First-principles data

[MS0] GeO2 (C2221): theoretical electronic band gap = 3.94 eV; vs experimental value: GeO2 (rutile, P42/mnm): band gap = 4.6 eV (single crystal, spectroscopic ellipsometry)
[r²SCAN] Au3AgZn4 (R-3m, no. 166): mean atomic volume = 15.6 Å³/atom
[PBEsol+D3(BJ)] AgSbF6 (silver hexafluoroantimonate) (R-3, no. 148), at 3 GPa: theoretical smallest direct gap = 0.860 eV
[GGA-PBEsol] PbSe2 (lead diselenide) (I4/mcm, no. 140), +1.5% biaxial strain in the (001) plane: mean atomic volume = 26.5 Å³/atom
[HSE12] MgZrIrCo (F-43m, no. 216), +1.5% biaxial strain in the (110) plane: frequency of the lowest Γ-point optical mode (negative values denote imaginary frequencies) = 180.1 cm^-1
[GGA-PBEsol] Cd2Zn3S2Se3 (R3m, no. 160), -1% biaxial strain in the (11-20) plane (remark: without LO-TO splitting): highest phonon wavenumber at q = 0 (without LO–TO splitting) = 327 cm^-1
[PET-OMat-S (machine-learned potential)] LiInSeTe (R3m, no. 160) (remark: without LO-TO splitting): highest phonon wavenumber at q = 0 (without LO–TO splitting) = 317 cm^-1
[r²SCAN] Cs2SrZn2SeS3 (Cm, no. 8): mean nearest-neighbour (NN) separation for selenium = 2.531 Å, mean nearest-neighbour (NN) separation for sulfur = 2.323 Å
[r²SCAN] AgGa3 (P4/mmm, no. 123): E_f = 0.13 eV per atom
[HSE06+D3] AgNCO (Cmcm, no. 63), +1% biaxial strain in the (100) plane (remark: doubtful: it relaxed to a cell whose proportions differ from the given one's by over 8%): theoretical smallest direct gap = 3.691 eV, energy difference ΔE with respect to the unstrained lattice = 0.265 meV atom⁻¹, average in-plane stress (tensile positive) = 0.275 GPa
[PET-MAD-S 1.6 (machine-learned potential)] wurtzite aluminum phosphide, at 6 GPa: mean atomic volume = 19.3 Å³/atom
[HSE] Al3B2As5 (Imm2, no. 44): E_f = -0.26 eV per atom
[GGA-PBEsol] PdAu2InSb (P3m1, no. 156): frequency of the lowest Γ-point optical mode (negative values denote imaginary frequencies) = 55.49 cm^-1
[r²SCAN] Si5C (P3m1): unit cell dimension a = 3.597 Å, lattice parameter c = 8.977 Å, density = 2.516 g cm⁻³, mean nearest-neighbour distance = 2.130 Å
[GGA-PBEsol] LaRu2SiAs (I4mm, no. 107), +1% biaxial strain in the (001) plane (remark: without LO-TO splitting): highest phonon wavenumber at q = 0 (without LO–TO splitting) = 367 cm^-1
[PET-MAD-S 1.6 (machine-learned potential)] ScVN2 (R-3m, no. 166): C44 = 180.8 GPa, Poisson's ratio (Voigt–Reuss–Hill average) = 0.239, longitudinal acoustic velocity (polycrystalline average) = 9.456 km s⁻¹, isotropic aggregate V_S = 5.539 km s⁻¹, Debye temperature from elastic constants = 856.4 K